Calculated properties

B2 MgSc by PBE → volume 23.2 Å³/atom
Mg8Sn3Ge in Pm-3m by HSE06 (remark: doubtful: it includes the strain energy of another functional's geometry) → energy of mixing from Mg2Ge and Mg2Sn in the Fm-3m structure 12.06 meV/atom
tetragonal HgNa₂O₂ in I4/mmm, at a pressure of 7.5 GPa by PBEsol (remark: doubtful) → mean lattice thermal conductivity at 300 K 12.37 W/(m K), lattice thermal conductivity along the c axis at 300 K 14.21 W/(m K), mean lattice thermal conductivity at 300 K with a single isotope of each element 12.49 W/(m K)
cubic MoTa in Pm3̄m by PET-OMat-S (machine-learned potential) → volume 16.8 Å³/atom
cubic NbZn₂ in Fd3̄m by PET-MAD-S 1.6 (machine-learned potential) → formation energy -0.25 eV/atom
tetragonal MoNTi in I4₁md, same cell size and shape as TiMoC by LDA → density of states within about 0.2 eV of the Fermi level 0.875 states/eV per atom
PtCuAl2 in P-6m2 by PET-OMAD-S (machine-learned potential) → volume 14.2 Å³/atom
dhcp Ag by r²SCAN → density of states within about 0.2 eV of the Fermi level 0.256 states/eV per atom, mean Fermi velocity 14.42 10⁵ m/s
sinoite (N₂OSi₂) by WC (remark: doubtful: it includes the strain energy of another functional's geometry) → formation energy -1.67 eV/atom; vs experiment: formation enthalpy = -887.5 kJ/mol (sinoite, 298.15 K)
Ta2AlB6 in R-3m by revPBE → density of states within about 0.4 eV of the Fermi level 0.262 states/eV per atom
NiCuAl in P3m1 by PBEsol (remark: without LO-TO splitting) → highest zone-center phonon frequency 347 cm-1
L12 Ag₃Mg, -2.4% biaxial strain parallel to (001) by PBE → volume 17.8 Å³/atom; vs experiment: unstrained Ag3Mg (Pm-3m): volume = 17.34 Å³/atom (diffraction)
wurtzite InN in P6₃mc, +1% uniaxial strain parallel to [0001] by PBE+D4 → volume 15.8 Å³/atom; vs experiment: unstrained InN (P63mc): volume = 15.39 Å³/atom (diffraction)
tetragonal N₂Sr₂Zn in I4/mmm by PBEsol → lattice constant a 3.818 Å, lattice constant c 12.69 Å, density 4.824 g/cm³, mean distance to the nearest neighbour 2.098 Å; vs experiment: a = 3.857, c = 12.935 Å (diffraction)
tetragonal CsNaS in P4/nmm, at a pressure of 1 GPa by r²SCAN → hole mass (harmonic mean over directions) 1.284 m_e
alpha-Cr by PBE → density of states within about 0.4 eV of the Fermi level 0.764 states/eV per atom
rhombohedral AgInS₂ in R3̄m by LDA → volume 18.5 Å³/atom; vs experiment: volume = 19.76 Å³/atom (diffraction)
MAX-phase CGeTi₂, under biaxial strain of +3% in the (0001) plane, other dimensions fixed by PBE → calculated band gap 0.00 eV; vs experiment: unstrained CGeTi2 (P63/mmc): band gap = 0 eV (a metal, no gap)
PtAl5 in P4/mmm, on the lattice of NiAl5 by r²SCAN → mean distance to the nearest neighbour 2.696 Å, mean distance from the Pt site to its 12 nearest neighbours 2.686 Å
wurtzite OZn in P6₃mc, +0.75% uniaxial strain parallel to [0001] by PBEsol → shear modulus (Hill average) 39.92 GPa, Young's modulus (Hill average) 109.7 GPa, elastic constant C11 200.8 GPa, elastic constant C12 123.7 GPa, elastic constant C13 109.4 GPa; vs experiment: unstrained OZn (P63mc): Young's modulus = 123 GPa (298 K, isotropic average from single-crystal elastic constants), C12 = 121.1 GPa (single crystal), C13 = 105.1 GPa (single crystal); unstrained OZn (hexagonal, P63mc): shear modulus = 45 GPa (293 K, polycrystal average from single-crystal data); unstrained OZn (wurtzite, P63mc): C11 = 207 GPa (298 K)
rhombohedral Ba₂N in R3̄m, strained +4.5% in shear between [112̄0] and [0001] by PBE → calculated band gap 0.00 eV; vs experiment: unstrained Ba2N (R-3m): band gap = 0 eV (metallic, no gap)
Mg2ZnO3 in I4/mmm by PBEsol → volume 9.5 Å³/atom
diamond (C), -0.8% uniaxial strain parallel to [001] by MEAM (force field) → lowest optical phonon at the zone centre (negative if imaginary) 735.9 cm⁻¹
tetragonal AgAlCuTi in P4mm by PBEsol → phonon-limited resistivity at 300 K 18.9 μΩ cm